Calculated properties

Cu₂AgPt (I4/mmm)
functional: EAM (force field)
remark: doubtful: it relaxed to a cell whose proportions differ from the given one's by over 8%
elastic constant C44: 78.06 GPa
Poisson's ratio (Hill average): 0.357
longitudinal speed of sound in a polycrystal: 3.911 km/s
transverse speed of sound in a polycrystal: 1.843 km/s
elastic Debye temperature: 259.2 K

GaInNAs (R3m)
functional: PBEsol
elastic constant C44: 24.48 GPa
Poisson's ratio (Hill average): 0.347
Vickers hardness (empirical estimate): 4.347 GPa
longitudinal speed of sound in a polycrystal: 4.530 km/s
transverse speed of sound in a polycrystal: 2.190 km/s
elastic Debye temperature: 275.0 K

CoPt2Ni4 (R3m)
functional: SevenNet-l3i5 (machine-learned potential)
elastic constant C44: 67.86 GPa
Poisson's ratio (Hill average): 0.354
longitudinal speed of sound in a polycrystal: 4.983 km/s
transverse speed of sound in a polycrystal: 2.365 km/s
elastic Debye temperature: 340.9 K

PdYBC (P4/nmm)
functional: PET-MAD-S 1.6 (machine-learned potential)
elastic constant C44: 70.14 GPa
Poisson's ratio (Hill average): 0.266
longitudinal speed of sound in a polycrystal: 6.207 km/s
transverse speed of sound in a polycrystal: 3.506 km/s
elastic Debye temperature: 486.6 K

Hg₈SeTe₇ (P4̄2m)
functional: PET-MAD-S 1.6+D3(BJ) (machine-learned potential)
elastic constant C44: 18.26 GPa
Poisson's ratio (Hill average): 0.382

Cu₉YMg₂ (R3̄m)
functional: PET-OMat-S (machine-learned potential)
elastic constant C44: 38.72 GPa
Poisson's ratio (Hill average): 0.325

GaZnAu₄Sc₂ (R3̄m)
functional: PET-OMat-S (machine-learned potential)
elastic constant C44: 13.41 GPa
Poisson's ratio (Hill average): 0.432
longitudinal speed of sound in a polycrystal: 3.282 km/s
transverse speed of sound in a polycrystal: 1.136 km/s
elastic Debye temperature: 146.7 K

Ti2Pt3Zn2 (R-3m)
functional: SevenNet-0 (machine-learned potential)
elastic constant C44: 7.18 GPa
Poisson's ratio (Hill average): 0.435
longitudinal speed of sound in a polycrystal: 3.511 km/s
transverse speed of sound in a polycrystal: 1.190 km/s
elastic Debye temperature: 158.2 K

Ni₃Co₂ (I4/mmm)
functional: EAM (force field)
elastic constant C44: 107.4 GPa
Poisson's ratio (Hill average): 0.292
longitudinal speed of sound in a polycrystal: 6.114 km/s
transverse speed of sound in a polycrystal: 3.314 km/s
elastic Debye temperature: 483.4 K

AlRe₈TiZr₂ (P3m1)
functional: MACE-MPA-0 (machine-learned potential)
elastic constant C44: 60.30 GPa
highest zone-centre vibration of the computed cell: 235.6 cm⁻¹
energy of mixing from Ti3Re8Al and Zr3Re8Al in the P3m1 structure: -1.474 meV/atom
Poisson's ratio (Hill average): 0.372
longitudinal speed of sound in a polycrystal: 5.114 km/s
transverse speed of sound in a polycrystal: 2.307 km/s

ZnMn₄N₃ (P6₃/mmc)
functional: MACE-MPA-0 (machine-learned potential)
elastic constant C44: 101.4 GPa
Poisson's ratio (Hill average): 0.190

CoVSi (R3̄m)
functional: SevenNet-0 (machine-learned potential)
elastic constant C44: 75.32 GPa
Poisson's ratio (Hill average): 0.401
longitudinal speed of sound in a polycrystal: 6.704 km/s
transverse speed of sound in a polycrystal: 2.726 km/s
elastic Debye temperature: 383.9 K

Y2ScIn2 (P4/mbm)
functional: MACE-MPA-0 (machine-learned potential)
elastic constant C44: 42.79 GPa
Poisson's ratio (Hill average): 0.285
longitudinal speed of sound in a polycrystal: 4.091 km/s
transverse speed of sound in a polycrystal: 2.243 km/s
elastic Debye temperature: 246.1 K

MnFrBr₃ (P6₃/mmc)
functional: LDA+U
remark: not the ground state
elastic constant C44: 4.52 GPa
largest spin moment on one atom: 4.579 μB
Poisson's ratio (Hill average): 0.312
longitudinal speed of sound in a polycrystal: 2.392 km/s
transverse speed of sound in a polycrystal: 1.250 km/s
elastic Debye temperature: 133.1 K

La₃CSb (P6₃/mmc)
functional: PET-MAD-S 1.6 (machine-learned potential)
elastic constant C44: 1.44 GPa
Poisson's ratio (Hill average): 0.364
longitudinal speed of sound in a polycrystal: 2.813 km/s
transverse speed of sound in a polycrystal: 1.301 km/s
elastic Debye temperature: 144.3 K

AuHfN (I4/mmm)
functional: MACE-MPA-0 (machine-learned potential)
elastic constant C44: 39.43 GPa
Poisson's ratio (Hill average): 0.341
longitudinal speed of sound in a polycrystal: 3.978 km/s
transverse speed of sound in a polycrystal: 1.954 km/s
elastic Debye temperature: 258.4 K

Si₂Ge (P4₃2₁2)
functional: r2SCAN
elastic constant C44: 66.76 GPa
Poisson's ratio (Hill average): 0.177
Vickers hardness (empirical estimate): 9.898 GPa
longitudinal speed of sound in a polycrystal: 6.684 km/s
transverse speed of sound in a polycrystal: 4.188 km/s
elastic Debye temperature: 513.9 K

FeSi₂ (P4₂/mnm)
functional: r2SCAN
elastic constant C44: 93.24 GPa
Poisson's ratio (Hill average): 0.274

Cu₄NiCo₃ (P3m1)
functional: PET-OMat-S (machine-learned potential)
elastic constant C44: 52.59 GPa
Poisson's ratio (Hill average): 0.324

RbAu3Se2 (P-3m1)
functional: SG4
elastic constant C44: 11.31 GPa
Poisson's ratio (Hill average): 0.270
longitudinal speed of sound in a polycrystal: 1.673 km/s
transverse speed of sound in a polycrystal: 0.939 km/s
elastic Debye temperature: 102.2 K

Al₃Nb₅ (I4/mcm)
functional: PET-OMAD-S (machine-learned potential)
elastic constant C44: 48.08 GPa
Poisson's ratio (Hill average): 0.289
longitudinal speed of sound in a polycrystal: 5.941 km/s
transverse speed of sound in a polycrystal: 3.235 km/s
elastic Debye temperature: 418.7 K

MgHgSe₂ (I4̄2d)
functional: PET-OMat-S (machine-learned potential)
elastic constant C44: 21.73 GPa
Poisson's ratio (Hill average): 0.343
longitudinal speed of sound in a polycrystal: 3.394 km/s
transverse speed of sound in a polycrystal: 1.659 km/s
elastic Debye temperature: 181.1 K

FeMnTa₂ (P4/mmm)
functional: MACE-MPA-0 (machine-learned potential)
elastic constant C44: 94.15 GPa
Poisson's ratio (Hill average): 0.319
longitudinal speed of sound in a polycrystal: 5.223 km/s
transverse speed of sound in a polycrystal: 2.694 km/s
elastic Debye temperature: 370.3 K

AgInTe2 (I-42d)
functional: SOGGA
elastic constant C44: 20.25 GPa
Poisson's ratio (Hill average): 0.359
longitudinal speed of sound in a polycrystal: 3.277 km/s
transverse speed of sound in a polycrystal: 1.539 km/s
elastic Debye temperature: 161.5 K
measured: longitudinal speed of sound 3.125 km/s (polycrystal, 295 K, ultrasonic pulse-echo), transverse speed of sound 1.516 km/s (diamond-like, ceramic, ultrasonic resonance interference), Debye temperature 155.9 K (extrapolated to 0 K)

AlMg₂NaS₄ (I4̄2m)
functional: PET-MAD-S 1.6 (machine-learned potential)
elastic constant C44: 30.25 GPa
Poisson's ratio (Hill average): 0.340
longitudinal speed of sound in a polycrystal: 6.069 km/s
transverse speed of sound in a polycrystal: 2.987 km/s
elastic Debye temperature: 352.2 K

TaRb₂FrTe₄ (I4̄2m)
functional: PBEsol
elastic constant C44: -2.33 GPa

Zn₂Hg₂CdSe₅ (I4̄m2)
functional: Stillinger-Weber (force field)
elastic constant C44: 26.20 GPa
Poisson's ratio (Hill average): 0.315
longitudinal speed of sound in a polycrystal: 3.660 km/s
transverse speed of sound in a polycrystal: 1.902 km/s
elastic Debye temperature: 214.5 K

CsCaHCl2 (P4/mmm)
functional: HSE06
elastic constant C44: 15.21 GPa
Poisson's ratio (Hill average): 0.244
longitudinal speed of sound in a polycrystal: 3.975 km/s
transverse speed of sound in a polycrystal: 2.313 km/s
elastic Debye temperature: 252.0 K

AgLaO (P4/nmm)
functional: PBEsol
elastic constant C44: 12.41 GPa
Poisson's ratio (Hill average): 0.344
longitudinal speed of sound in a polycrystal: 3.723 km/s
transverse speed of sound in a polycrystal: 1.814 km/s
elastic Debye temperature: 221.6 K

Hf₄C₂SiGe (P6̄m2)
functional: MACE-MPA-0 (machine-learned potential)
elastic constant C44: 121.4 GPa
Poisson's ratio (Hill average): 0.261
longitudinal speed of sound in a polycrystal: 5.172 km/s
transverse speed of sound in a polycrystal: 2.941 km/s
elastic Debye temperature: 388.0 K

Mg5Rh4Pd (P4/mmm)
functional: PET-OMAD-S (machine-learned potential)
elastic constant C44: 75.44 GPa
Poisson's ratio (Hill average): 0.284
longitudinal speed of sound in a polycrystal: 5.204 km/s
transverse speed of sound in a polycrystal: 2.860 km/s
elastic Debye temperature: 386.7 K

Hf₃Zr₃Ge₂P (P6̄2m)
functional: PET-OMAD-S (machine-learned potential)
elastic constant C44: 84.40 GPa
highest zone-centre vibration of the computed cell: 401.7 cm⁻¹
Poisson's ratio (Hill average): 0.257
longitudinal speed of sound in a polycrystal: 4.832 km/s
transverse speed of sound in a polycrystal: 2.763 km/s
elastic Debye temperature: 343.9 K